Computed values

Compound, Symmetry, Case, Functional, Remark, Result, experiment
ordered Ga₀.₅Al₀.₅As, No. 115, -, PET-OMAD-S+D3(BJ) (machine-learned potential), -, shear modulus (Hill average) 36.94 GPa; Young's modulus (Hill average) 94.39 GPa, -
RbCrGeO4, P63, -, PBE+U, -, formation energy -2.0 eV per atom, -
α-quartz SiO2, P3221, -, PBEsol, -, volume 13 Å³ per atom, volume 12.54 Å³/atom (diffraction)
In₂AlN₃, No. 164, -, PBE, -, elastic constant C33 395.4 GPa; elastic constant C44 100.8 GPa; Poisson's ratio (Hill average) 0.260; longitudinal speed of sound in a polycrystal 6.710 km/s; transverse speed of sound in a polycrystal 3.820 km/s; elastic Debye temperature 560.2 K, -
Al₂Cu₃Pt₃, No. 166, -, vdW-DF-cx, -, density of states within about 0.2 eV of the Fermi level 0.313 states/eV per atom, -
Al₂Ga₄P₃As₃, No. 156, "+1% strain along [11-20], no Poisson relaxation", GFN1-xTB (tight binding), -, "energy relative to the unstrained cell 0.754 meV/atom; uniaxial stress, positive in tension 1.079 GPa", -
In₂NiCo, No. 123, "(001) biaxial strain, ε = -2.4%", PBEsol, -, "density of states within about 0.2 eV of the Fermi level 0.580 states/eV per atom; mean Fermi velocity 4.517 10⁵ m/s; spin polarisation near the Fermi level 3.95 %; largest spin moment on one atom 0.503 μB; energy relative to the unstrained cell 3.967 meV/atom; mean in-plane stress, positive in tension -1.492 GPa", -
AlGa₅N₅P, No. 156, "[1-100], [11-20] shear strain component = +1.5%", MACE-MPA-0 (machine-learned potential), -, energy relative to the unstrained cell 0.668 meV/atom; shear stress 1.126 GPa, -
ordered SnS₀.₅Se₀.₅, -, sheet, PBE, -, hole mass (harmonic mean over directions) 0.327 m_e, -
TlMgSc₂, No. 225, cell parameters taken from Li₂MgTl, LDA (VWN), -, density of states within about 0.2 eV of the Fermi level 0.958 states/eV per atom; mean Fermi velocity 1.666 10⁵ m/s, -
ordered GeS₀.₅Se₀.₅, -, "sheet, uniaxial ε = +1% along the shortest lattice translation", PBEsol, -, electron affinity 3.4 eV, -
ordered ZnS₀.₅Se₀.₂₅Te₀.₂₅, No. 156, "ordered, space group P3m1, 40% unlike pairs", PBE, doubtful: it includes the strain energy of another functional's geometry, energy relative to the P3m1 order with 20% unlike pairs 1.039 meV/atom, -